hexagonal Gd-Cu-In compound GdCuIn (space group P-62m, #189) by GGA-PBEsol => magnetic moment 2.40 Bohr magnetons per atom
ordered SnS0.5Se0.5, nanosheet by GGA-PBEsol => ⟨dNN⟩ 2.626 Å, thickness between the outermost atoms 2.760 Å, unit cell dimension a 4.127 Å, unit cell dimension b 4.224 Å, average nearest-neighbor distance at the 3-coordinate Sn site 2.752 Å
trigonal ordered Cd0.125Mg0.875S0.75Se0.25 (space group P3m1, #156) by r2SCANh => cell volume per atom 23.7 Å³/atom
tetragonal Co-Mn compound Co2Mn (space group I4/mcm, #140) by HSE06 hybrid DFT => computed bandgap 0.00 eV
hexagonal Au-Pb compound Au2Pb3 (space group P6_3/mmc, #194) by GGA-PBEsol => bulk modulus 67 GPa
Mg4Sn3GeSb8 (space group P1) by PET-MAD-S 1.6 (machine-learned potential) => VRH shear modulus G 16.93 GPa, Young's modulus (Voigt–Reuss–Hill average) 44.44 GPa, Poisson's ratio (Voigt–Reuss–Hill average) 0.312, longitudinal acoustic velocity (polycrystalline average) 3.679 km s⁻¹, transverse sound velocity vt of the polycrystalline aggregate 1.921 km s⁻¹, ΘD (elastic) 197.6 K
C13H16Ru (space group P-1), at 2 GPa by optB88-vdW => cell volume per atom 7.5 Å³/atom; vs experiment: C13H16Ru (P-1) at ambient pressure: volume = 8.54 Å³/atom (100 K, diffraction)
Ga2AlAs3 (space group C222) by GGA-PBEsol => softest optical mode frequency at q = 0 (negative if unstable) 71.54 cm⁻¹
RaFe2Bi2 (space group I4/mmm) by GGA-PBEsol => computed bandgap 0.00 eV
Fe5CoPd4 (space group Cmmm) by PBEsol+DMFT => maximum long-time d-shell magnetic moment in the paramagnetic phase 2.677 Bohr magnetons, instantaneous d-shell moment (maximum over sites) 2.848 Bohr magnetons
monoclinic ordered AlTa0.5Nb0.5O4 (space group P2, #3) by HSE06+BSE => Eb (lowest direct exciton) 0.869 eV, first bright exciton energy EX 4.495 eV, onset of the high-absorption region (α ≥ 10/μm) 4.362 eV, optical reflectance for 589 nm light 14.69 %, index of refraction at 589 nm 2.243
ZrSiC2 (space group P3m1) by rVV10 => computed bandgap 0.39 eV
rhombohedral B5AlN4P2 (space group R3, #146), biaxially strained by -1% in the (0001) plane by GGA-PBEsol => harmonic mean of the directional hole effective masses 0.750 m_0, energy difference ΔE with respect to the unstrained lattice 3.594 meV per atom, mean biaxial stress (tension positive) -6.651 GPa
monoclinic ScICl (space group C2/m, #12) by rev-vdW-DF2 => mean density of states in a window of roughly ±0.4 eV centred on EF 0.764 states/eV per atom
LaAlSiO (space group P63mc), at 5 GPa by HSE06 hybrid DFT => computed lowest direct band-gap energy E_dir 1.578 eV, harmonic mean of the directional hole effective masses 0.658 m_0
SiGe3 (space group P3m1) by SCAN => cell volume per atom 22.1 Å³/atom
monoclinic C4H5ClN2O4 (space group P2_1/c, #14), at a pressure of 6 GPa by DFT-LDA => electron band mass 2.08 m_0
KRuO3 (space group P21/c) by OFR2 (remark: doubtful) => computed bandgap 0.45 eV
orthorhombic Ca-Pt-Au compound Ca2PtAu (space group Amm2, #38), uniaxial [100] strain of +2.4% by optB88-vdW => cell volume per atom 23.9 Å³/atom
monoclinic YScSe2O6F2 (space group Pm, #6), biaxially strained by +0.8% in the (010) plane by HSE06+BSE => Eb (lowest direct exciton) 1.278 eV, first bright exciton energy EX 4.017 eV, 589 nm refractive index with excitonic contributions included 1.905
β-BeO by LDA (VWN) => electron band mass 0.61 m_0
TaRhAl5 (space group P4/mmm) by HSEsol => computed bandgap 0.00 eV
hexagonal Hg2NI (space group P6_3/mmc, #194) by PET-MAD-S 1.6 (machine-learned potential) => bulk modulus 54 GPa
SrIrNi (space group Imma), +1.6% uniaxial strain along [100], other dimensions held by HSE06 hybrid DFT => mean density of states in a window of roughly ±0.2 eV centred on EF 0.484 states/eV per atom, energy difference ΔE with respect to the unstrained lattice 3.134 meV per atom, axial stress under uniaxial loading (tensile positive) 3.445 GPa